HSEsol predicts that C14 TiMn2 has a local spin moment on Ti of 0.94 Bohr magnetons and a local spin moment on Mn of 3.84 Bohr magnetons.
PBEsol gives orthorhombic europium(III) fluoride a formation energy from the elements of -3.7 eV per atom. In the lab, it shows a formation enthalpy of -1584.1 kJ/mol (orthorhombic, 298.15 K).
PBE+U predicts that inverse spinel cobalt gallate (No. 74) has a formation energy from the elements of -1.9 eV per atom.
r2SCANh gives spodumene (LiAlSi2O6) a formation energy from the elements of -3.1 eV per atom. As measured, LiAlSi2O6 (C2/c) has a formation enthalpy of -3.1573 eV/atom (α-spodumene, 298 K).
r2SCAN predicts that BaGa4Se7 (Pc) has a mean atomic volume of 27 Å³ per atom. As measured, it has a volume of 26.01 Å³/atom (93 K, diffraction).
r2SCAN+D3 gives Co2SiO4 (Pnma) (remark: D3 may have made this false) a formation energy from the elements of -1.9 eV per atom. Measurements on it find a formation enthalpy of -353 kcal/mol, or -2.19 eV/atom (single crystal, 298 K).
optB88-vdW gives cubic rubidium cobalt fluoride (No. 221) (remark: the highest polar mode's) a TO phonon wavenumber at the Brillouin zone centre of 367 cm⁻¹.
PBE+D3 gives rock-salt barium telluride a mean atomic volume of 42 Å³ per atom. When it is measured, the volume is 42.62 Å³/atom (diffraction).
vdW-DF3-opt2 predicts that Rh2TiSn (I4/mmm) has a formation energy from the elements of -0.7 eV per atom.
r2SCAN gives TlBiTe2 (R-3m) a formation energy from the elements of -0.4 eV per atom.
PBE predicts that CoSn-type RhPb has a mean atomic volume of 22 Å³ per atom. In the lab, it shows a volume of 20.61 Å³/atom (diffraction).
LDA gives rhombohedral BiFeO3 (R3c) a local spin moment on Fe of 3.18 Bohr magnetons. Experimentally, BiFeO3 (R3c) has an ordered moment of 3.7 μB (perovskite, for Fe, neutron diffraction).
r2SCAN+rVV10, corrected for spin-orbit coupling gives orthoferrite ytterbium ferrite (No. 62) a formation energy from the elements of -2.7 eV per atom.
vdW-DF2 predicts that zircon-type yttrium arsenate (No. 141) has a mean atomic volume of 14 Å³ per atom. Measurements on it find a volume of 12.40 Å³/atom (diffraction).
AM05 predicts that CsDyCdSe3 (Cmcm) has an a of 4.239 Å, a unit-cell parameter b of 16.183 Å and a lattice parameter c of 11.012 Å. Experimentally, it has a = 4.242, b = 15.827, c = 11.083 Å (153 K, diffraction, on the paper's own axes).
HSE06+D3 predicts that AlB2-type erbium disilicide has a formation energy from the elements of -0.6 eV per atom.
r2SCAN+rVV10 predicts that L12 ZrRh3 has a longitudinal sound speed of 6.05 km/s, a transverse elastic wave velocity of 3.37 km/s and a characteristic Debye temperature Θ of 450 K. Experimentally, it has a Debye temperature of 436 K (calorimetric).
r2SCAN+D4 predicts that orthorhombic palladium iodate (No. 61) has a theoretical band gap E_g of 1.4 eV.
HSE06 gives rock-salt lithium bromide (No. 225) a highest zone-center phonon frequency with LO-TO splitting of 331 cm⁻¹ and a longitudinal optical phonon frequency at the Γ point of 331 cm⁻¹. Experimentally, LiBr (Fm-3m) has a zone-centre LO phonon of 325 cm⁻¹ (NaCl type, infrared reflectivity oscillator fit).
r2SCANh gives FeBr2 (P-3m1) (remark: in its own antiferromagnetic order) a total magnetic moment per atom of 0.0 Bohr magnetons per atom. Experimentally, FeBr2 (P-3m1) has a saturation moment per atom of 1.416 μB (in a saturating field, 4.2 K, magnetization above the metamagnetic transition at 3.15 T).
PBE predicts that β-Ge3N4 (P63/m) has a theoretical min. direct gap of 1.83 eV.
optB86b-vdW gives cubic thallium manganese chloride a mean atomic volume of 24 Å³ per atom.
BLYP predicts that B2 ScRh (No. 221) has an a of 3.269 Å. Measurements on it find a = 3.206 Å (CsCl type).
BEEF-vdW predicts that alpha-TiPt has a total magnetic moment per atom of 0.0 Bohr magnetons per atom.